Computed values

cubic manganese gallium nitride Mn<sub>3</sub>GaN [Pm-3m, no. 221]
functional: AM05
density of states within about 0.2 eV of the Fermi level: 0.685 states/eV per atom
spin polarisation near the Fermi level: -25.73 %
largest spin moment on one atom: 0.970 μB
measured: ordered moment 2.34 μB (cubic, for Mn, 4.2 K)

rutile TiO2 [P42/mnm]
functional: WC
calculated smallest direct gap: 1.843 eV
measured: smallest direct gap 3.2 eV (rutile)

cubic Li<sub>2</sub>MgTl intermetallic [Fm-3m, no. 225]
functional: PBEsol
lattice constant a: 6.660 Å
density: 5.454 g/cm³
mean distance to the nearest neighbour: 2.884 Å
measured: a = 6.796 Å (diffraction)

Ti4VCN4 [Immm], +1.6% biaxial strain in the (001) plane
functional: PBE
density of states within about 0.2 eV of the Fermi level: 0.506 states/eV per atom

Sc2GeSnO7 [Cm]
functional: r²SCAN
density: 4.420 g/cm³
mean distance to the nearest neighbour: 1.877 Å
lattice constant a: 6.573 Å
lattice constant b: 8.862 Å
lattice constant c: 5.184 Å
β of the conventional cell: 101.9 °

Au2C3I [R-3m]
functional: SevenNet-l3i5 (machine-learned potential)
volume: 15.5 Å³ per atom

rhombohedral aluminum gallium oxide Al<sub>3</sub>GaO<sub>6</sub> [R-3, no. 148], +2% biaxial strain in the (0001) plane
functional: PET-MAD-S 1.6 (machine-learned potential)
volume: 9.1 Å³ per atom

monoclinic SiSn [Cm, no. 8]
functional: r2SCAN+rVV10
energy of formation: 0.13 eV per atom

MoSeTe [P63mc]
functional: r²SCAN
remark: doubtful: it includes the strain energy of another functional's geometry
energy of formation: -0.50 eV per atom

GaAl [R-3m], -3% biaxial strain in the (0001) plane
functional: rSCAN
density of states within about 0.2 eV of the Fermi level: 0.371 states/eV per atom

InBiF4 [Cmmm]
functional: PBEsol
mean electron mass: 0.67 electron masses

MgZn3S2Se2 [P3m1], at 8 GPa
functional: PBEsol
volume: 19.6 Å³ per atom